According to HSE06@PBE, tungstia (WO3) (P4/nmm) (+1.6% biaxial strain parallel to (001)) has a theoretical smallest direct gap of 2.184 eV. Measurements on unstrained WO3 (P21/c) find a smallest direct gap of 3.5 eV (direct optical gap, photoelectrochemical). According to SevenNet-0+D3(BJ) (machine-learned potential), NaYbS2 (R-3m) (-1% uniaxial strain along [0001]) (remark: doubtful: it relaxed to a cell whose proportions differ from the given one's by over 8%) has an atomic volume of 22 Å³/atom. In the lab, unstrained NaYbS2 (R-3m) shows a volume of 21.68 Å³/atom (293 K, diffraction). According to PBEsol, Ge2STe (Cm) (+1.2% [100] uniaxial strain) has an average electron effective mass of 0.15 m_e. According to PBEsol, Mo3TiN4 (R-3m) has a ΔH_f of -0.7 eV/atom. According to LDA, β-bismuth(I) iodide (+0.5% [100] uniaxial strain) has a theoretical electronic band gap of 0.6 eV. Experiment gives BiI (C2/m) a band gap of 0.14 eV (ARPES on cleaved). According to LDA, In5GaNAs5 (Cm) (+0.75% [001] uniaxial strain) has a strain energy E_s of 0.271 meV atom⁻¹ and a uniaxial tensile stress (negative in compression) of 0.468 GPa. According to LDA, zinc-blende cadmium monosulfide (F-43m) has a Poisson's ratio ν_H in the Hill approximation of 0.376, a v_L (polycrystal) of 4.361 km s⁻¹, a polycrystalline transverse sound velocity of 1.946 km s⁻¹ and a Debye temperature Θ_D from the average sound velocity of 226.6 K. Experiment gives CdS (P63mc) a longitudinal speed of sound of 4.5 km/s (300 K). Experiment gives CdS (hexagonal, P63mc) a Poisson's ratio of 0.38 (293 K, polycrystal average from single-crystal data). Experiment gives CdS (hexagonal, class 6mm, P63mc) a transverse speed of sound of 1800 m/s (piezoelectrically stiffened shear mode v4D). Experiment gives CdS (wurtzite, P63mc) a Debye temperature of 219 K (0 K). According to PET-OMAD-S (machine-learned potential), HgZnSiSe4 (I-4) has a lowest q = 0 optical phonon frequency ν_opt (minus sign if imaginary) of 47.13 cm-1. At the LDA level, CuAl2-type Zr2Fe shows a theoretical electronic band gap of 0.0 eV. As measured, Zr2Fe (I4/mcm) has a band gap of 0 eV (C16, a metal, no gap). At the TPSS level, Mg4GeSiO8 (P3m1) (same cell size and shape as Mg4SnSiO8) shows a theoretical electronic band gap of 3.9 eV. At the WC level, nickel (Ni) (Im-3m) shows an atomic volume of 10 Å³/atom. In the lab, Ni (Fm-3m) shows a volume of 10.94 Å³/atom (diffraction). According to GLLB-SC, GeBi4Te7 (P-3m1) (+1% biaxial strain in (0001), no Poisson relaxation) has a theoretical smallest direct gap of 0.789 eV. Experiment gives unstrained GeBi4Te7 (P-3m1) a band gap of 0.21 eV (powder, temperature dependence of resistivity in the intrinsic region). At the LDA level, 4H-zinc monosulfide shows a reciprocal of the direction-averaged inverse hole effective mass of 0.377 m_e. As measured, ZnS (phase not stated) has a hole mass of 0.57 m_e (weighted average). According to PBEsol, lead metastannate (PbSnO3) (P4mm) (remark: doubtful) has a c lattice constant of 4.134 Å. At the PBE level, Fe2Ir3PdNi2 (Pmm2) (remark: not the ground state; doubtful) shows a density of states N(E) averaged over approximately E_F ± 0.2 eV of 1.017 states/eV per atom. At the PBEsol level, CdZnSSe (P3m1) (at 2 GPa) shows a relative volume variation of -3.037 %. At the PET-OMat-S (machine-learned potential) level, rock-salt ScAs (Fm-3m) (-2% biaxial strain in the (001) plane) shows an atomic volume of 20 Å³/atom. As measured, unstrained ScAs (Fm-3m) has a volume of 20.39 Å³/atom (diffraction). At the LDA level, AsSbSTe2 (R3m) (remark: without LO-TO splitting) shows a highest-frequency Γ mode without LO–TO splitting of 218 cm-1. According to B3LYP, Ba2ScTaO6 (Pmm2) (+3% [100] uniaxial strain) has a theoretical smallest direct gap of 2.992 eV. In the lab, unstrained Ba2ScTaO6 (Fm-3m) shows a band gap of 4.66 eV (powder, diffuse reflectance). At the PET-OMAD-S (machine-learned potential) level, InGaNSb (Pmm2) shows a B_0 of 68 GPa. At the MACE-MPA-0+D3(BJ) (machine-learned potential) level, CsRbPt3S4 (Cmcm) shows a B_0 of 38 GPa. At the PBE+D3(BJ) level, InAlTe3 (P63/mmc) (at 4 GPa) shows a theoretical electronic band gap of 0.0 eV. At the PBEsol level, CsRbW4S12 (F-43m) shows a theoretical electronic band gap of 0.0 eV. According to r2SCAN, NbCoAl (Amm2) (+1% [010] uniaxial strain) has a density of states N(E) averaged over approximately E_F ± 0.4 eV of 0.865 states/eV per atom. According to PBEsol, MnFeCo3Pt3 (P4mm) has a net magnetization of 1.4 μ_B/atom. According to PBE, YScGa4N6 (Cm) (+1.2% biaxial strain parallel to (001)) has a strain energy E_s of 2.832 meV atom⁻¹ and a ⟨σ_∥⟩ (tension positive) of 3.148 GPa. At the LDA level, Sr2ZrTiO6 (P4/mmm) (remark: doubtful: it includes the strain energy of another functional's geometry) shows a ΔH_f of -3.6 eV/atom. According to PBEsol, CsNaGe2Br6 (Pm) has a reciprocal of the direction-averaged inverse hole effective mass of 1.256 m_e. According to r2SCAN+D3(BJ), Ga4As3P (Cm) (-3% biaxial strain parallel to (001)) has an average electron effective mass of 0.16 m_e. Experiment gives GaP0.25As0.75 (alloy, F-43m) an electron mass of 0.15 m_e (5.7e+18 carriers per cm³, 300 K, n-type, reflectivity and Faraday rotation). According to vdW-DF-cx, WSeTe (P-6m2) (+1% biaxial strain parallel to (0001)) has a theoretical smallest direct gap of 0.515 eV. At the PBEsol level, a two-dimensional crystal of HfZrTaSe6 shows a theoretical electronic band gap of 0.0 eV. According to LDA, GaAlNSb (P3m1) has a density of states N(E) averaged over approximately E_F ± 0.2 eV of 0.267 states/eV per atom.